DFT results

NaSr2LaSe4 [P2/m] (constrained to the NaSr2LaS4 lattice) was studied in HSE06 hybrid DFT, where its calculated Eg (direct) equals 2.054 eV.
Within HSE06 hybrid DFT, KRbNa2S2 [P4mm] is found to have a calculated Eg (direct) of 3.443 eV.
ordered BaSe0.75Te0.25 [I4/mmm] (+1% uniaxial strain parallel to [110]) was studied in GGA-PBEsol, where its calculated Eg (direct) equals 1.681 eV.
Within r2SCAN meta-GGA, NaYS2 [P-3m1] is found to have a calculated Eg (direct) of 3.395 eV.
orthorhombic SiS2 (-1.5% uniaxial strain parallel to [010]) was studied in PBEsol+D3(BJ) (remark: doubtful: it relaxed to a cell whose proportions differ from the given one's by over 8%), where its calculated Eg (direct) equals 2.661 eV.
Within B1WC, ZnMoO4 [I41/a] (at 12 GPa) is found to have a calculated Eg (direct) of 2.881 eV. Experimentally, ZnMoO4 (P2/c) at ambient pressure has a band gap of 3.17 eV (powder, diffuse reflectance).
In2AlP2As [P3m1] was studied in HSE06 hybrid DFT, where its calculated Eg (direct) equals 1.818 eV.
RbKAgTiOF5 [Imm2] was studied in DD-r²SCANH+SOC, where its calculated Eg (direct) equals 7.187 eV.
Within r²SCANh, SrZnO2 [Cmcm] (constrained to the BaZnO2 lattice) is found to have a calculated Eg (direct) of 2.975 eV. Experiment gives SrZnO2 (Pnma) a band gap of 3.95 eV (nanostructure, optical absorption edge).
Within HSE12s, AuAs3O8 [C2/m] is found to have a calculated Eg (direct) of 2.663 eV.
Within r2SCAN meta-GGA, Li2BeSiTe4 [I-4] is found to have a calculated Eg (direct) of 2.313 eV.
Within HSE06 hybrid DFT, hexagonal BN ((0001) in-plane biaxial strain of -1.2%) is found to have a calculated Eg (direct) of 6.080 eV. In the lab, BN (hexagonal (h-BN), P63/mmc) shows a smallest direct gap of 6.45 eV (film, doped, 300 K, photocurrent excitation spectroscopy).
YInCO [R-3m] was studied in WC, where its calculated Eg (direct) equals 0.438 eV.
NaLi2BiBr6 [R-3] (+2.25% biaxial strain parallel to (0001), zero out-of-plane strain) was studied in HSE06 hybrid DFT, where its calculated Eg (direct) equals 4.263 eV.
rock-salt PbSe [Fm-3m] (-3.6% uniaxial strain along [111]) was studied in HSE06 hybrid DFT, where its calculated Eg (direct) equals 0.704 eV, its E(ε) − E(0) equals 5.890 meV/atom and its longitudinal stress in uniaxial tension (+) or compression (−) equals -1.718 GPa. Measurements on unstrained PbSe (rocksalt, Fm-3m) find a smallest direct gap of 0.29 eV (300 K, direct).
Within optPBE-vdW, Rb2Li4PSb [Pmm2] (constrained to the Cs2Li4PSb lattice) is found to have a calculated Eg (direct) of 0.345 eV.
MgZn4S4Se [R3m] was studied in SCAN+rVV10, where its calculated Eg (direct) equals 2.136 eV.
Within PBE0, Ba4Zn2SbAsBi2 [Cm] (on the lattice of Sr4Zn2SbAsBi2) is found to have a calculated Eg (direct) of 1.254 eV.
Within HSE06 hybrid DFT, Ga5PAs3Sb [R3m] is found to have a calculated Eg (direct) of 0.456 eV.
CaMg2Sb2 [P-3m1] (+3% biaxial strain in the (0001) plane, other dimensions held) was studied in HSE06@PBE, where its calculated Eg (direct) equals 1.539 eV.
Within HSE06+D3, beta-SrBr2 is found to have a calculated Eg (direct) of 5.646 eV.
Y3Sc2InN6 [P4/mmm] was studied in HSE06 hybrid DFT, where its calculated Eg (direct) equals 1.222 eV.
Within evGW0@r²SCAN, CdZn3S4 [P-4m2] is found to have a calculated Eg (direct) of 3.156 eV. Experimentally, Cd0.25Zn0.75S (alloy, P63mc) has a band gap of 3.2 eV (film, optical absorption).
Within HSE06 hybrid DFT, ScCuS2 [P3m1] is found to have a calculated Eg (direct) of 2.728 eV. Experimentally, it has a smallest direct gap of 2.3 eV (optical absorption).